Calculated properties

MnPd3O6 in Cmmm was studied in DFT (r2SCAN), where its cell volume per atom equals 11.1 Å3/atom. CsRb2AuC4N4 in Cc was studied in DFT (r2SCAN), where its cell volume per atom equals 23.4 Å3/atom. Ba4N2HI in R-3m was studied in hybrid DFT (HSE06), where its cell volume per atom equals 27.8 Å3/atom. ordered In0.25Al0.5Ga0.25As0.5Sb0.5 in Pm (+1.5% biaxial strain parallel to (010)) was studied in DFT (r2SCAN), where its cell volume per atom equals 27.9 Å3/atom. Within DFT (r2SCAN), B3As2Sb in P3m1 is found to have a cell volume per atom of 15.2 Å3/atom. NaNbO3 in P4mm was studied in hybrid DFT (HSE06), where its cell volume per atom equals 12.3 Å3/atom. In experiments on NaNbO3 (Pbcm), the volume is 11.88 Å³/atom (diffraction). Within DFT (LDA), D022 TiAl3 in I4/mmm is found to have a cell volume per atom of 15.1 Å3/atom. CaLaPdAg in Amm2 was studied in DFT (r2SCAN), where its cell volume per atom equals 26.1 Å3/atom. BaMg2O3 in Immm was studied in DFT (LDA), where its cell volume per atom equals 12.9 Å3/atom. TiSnPtSe6 in P3m1 (+3.6% biaxial strain parallel to (0001)) was studied in rVV10, where its cell volume per atom equals 24.7 Å3/atom. ordered Zn0.75Cd0.25S0.25Se0.5Te0.25 in P1 was studied in PET-MAD-S 1.6 (machine-learned potential), where its cell volume per atom equals 24.7 Å3/atom. K2TiTaO6 in Fm-3m was studied in DFT (r2SCAN), where its cell volume per atom equals 12.4 Å3/atom.